Simulation summary

According to r2SCAN+SOC, orthorhombic Ga₃Y₂ [Cmcm] has a formation energy of -0.8 eV/atom.
At the HSE06+D3(BJ) level, trigonal Pt₅SSe₈Te [P3m1] (remark: doubtful: it includes the strain energy of another functional's geometry) shows a formation energy of -0.4 eV/atom.
At the hybrid DFT (HSE06) level, cubic PtHf₃ [Pm3̄n] (remark: doubtful: it includes the strain energy of another functional's geometry) shows a formation energy of -0.6 eV/atom.
At the MACE-MPA-0 (machine-learned potential) level, orthorhombic Ga₅In₃Sb₅As₃ [Pmm2] shows a formation energy of -0.2 eV/atom.
According to DFT (LDA), TiPdZn6 [C2/m] (remark: doubtful: it includes the strain energy of another functional's geometry) has a formation energy of -0.2 eV/atom.
At the PET-OMat-S (machine-learned potential) level, Sb2InSe4Cl [C2/m] (remark: doubtful: it relaxed to a cell whose proportions differ from the given one's by over 8%) shows a formation energy of -0.5 eV/atom.
According to r2SCAN-L, trigonal Cd₂Hg₂SeTe₃ [P3m1] has a formation energy of -0.3 eV/atom.
According to vdW-DF-cx, orthorhombic GaSc [Pnma] (remark: doubtful: it includes the strain energy of another functional's geometry) has a formation energy of -0.6 eV/atom.
At the SCAN+rVV10 level, monoclinic C₁₀Cl₄N₄S₄ [P2₁/c] (remark: doubtful: it includes the strain energy of another functional's geometry) shows a formation energy of 0.1 eV/atom.
According to DFT (r2SCAN), tetragonal Na₂K₂PoSe [P4/nmm] has a formation energy of -1.2 eV/atom.
At the DFT-PBEsol level, orthorhombic Pb₂MgCaP₄ [Aem2] shows a formation energy of -0.1 eV/atom.
At the N12 level, tetragonal Pb₂Ba₂Sb₂O [I4/mmm] shows a formation energy of -0.9 eV/atom.
According to SevenNet-l3i5 (machine-learned potential), trigonal BiSn₂Ag₆Ni₃ [P3m1] has a formation energy of 0.1 eV/atom.
According to DFT (r2SCAN), monoclinic Sn₃Zn₃Se₄Te₂ [C2/m] has a formation energy of -0.3 eV/atom.
At the DFT (LDA) level, monoclinic yttrium tantalate [P2₁] (remark: doubtful: it includes the strain energy of another functional's geometry) shows a formation energy of -3.6 eV/atom. When YTaO4 (M' monoclinic, P2/c) is measured, the formation enthalpy is -2067 kJ/mol (powder, 298 K, oxide melt solution calorimetry with literature oxide enthalpies).
At the WC level, tetragonal AlAuMg₂Te₄ [I4̄2m] (remark: doubtful: it includes the strain energy of another functional's geometry) shows a formation energy of -0.5 eV/atom.